Simulation summary

| compound | space group | system | functional | remark | result | experiment |
|---|---|---|---|---|---|---|
| Hf$_2$GeSi$_3$N$_8$ | #6 | - | vdW-DF | doubtful: it includes the strain energy of another functional's geometry | formation energy -1.0 eV/atom | - |
| InGaO3 | R-3 | Cl substituting for O, 1 in 24 | GGA-PBE | - | length of lattice vector a 5.378 angstrom; cell parameter along the c axis 14.55 angstrom; average distance from the dopant site to its 4 nearest neighbors 2.463 angstrom; per-atom volume change ΔV/V$_0$ 4.137 % | - |
| TaNbGa$_6$(010) surface | #12 | slab thickness = 9.6 Å | GGA-PBE | - | computed E$_{gap}$ 0.0 eV | - |
| BaCuGaP$_2$ | #119 | neutral vacant copper site (Va$_{Cu}$), 25 atoms per supercell, pure elements as reference | PET-MAD-S 1.6 (machine-learned potential) | - | defect formation energy 0.3 eV | - |
| MoSTe | - | 2D sheet | revPBE | doubtful | ionization potential 4.3 eV | - |
| RbSn2AsBr2 | P-6m2 | Se substituting for Br, 1 in 8 | r²SCAN | doubtful | energy of substitution 0.9 eV | - |
| NbIrSi(001) surface | #62 | slab thickness = 14.5 Å | r²SCAN | - | density of states within about 0.2 eV of the Fermi energy 0.572 states/eV per atom | - |
| LiInO2 | R-3m | As substituting for O, 1 in 14 | GGA-PBE | - | computed largest gap near E$_F$ 1.115 eV; computed gap between the highest occupied and lowest unoccupied levels 0.000 eV | undoped LiInO2 (tetragonal, I41/amd): band gap 4.0 eV (powder, UV-vis diffuse reflectance) |
| NbWSe3Te | P3m1 | Ti substituting for Nb, 1 in 4 | PBE+D3(BJ) | doubtful: the average over energy may be far from the value at the Fermi level itself, and can even change the other way | density of states within about 0.4 eV of the Fermi energy 0.476 states/eV per atom | - |
| Mn$_2$Fe$_3$ | #69 | - | MEAM (force field) | - | lowest q = 0 optical phonon frequency ν$_{opt}$ (minus sign if imaginary) 67.75 cm-1 | - |
| β-GaS | #194 | neutral vacant gallium site (Va$_{Ga}$), 32 atoms per supercell | DFT-LDA | doubtful: the moment doesn't fit the electron count, so bands are partly filled on this k-mesh | computed largest gap near E$_F$ 0.708 eV; computed gap between the highest occupied and lowest unoccupied levels 0.000 eV | undoped GaS (P63/mmc): band gap 2.5 eV |
| Zr$_3$WRu$_2$Si$_3$ | #38 | - | PET-OMat-S (machine-learned potential) | - | atomic volume 16 Å³/atom | - |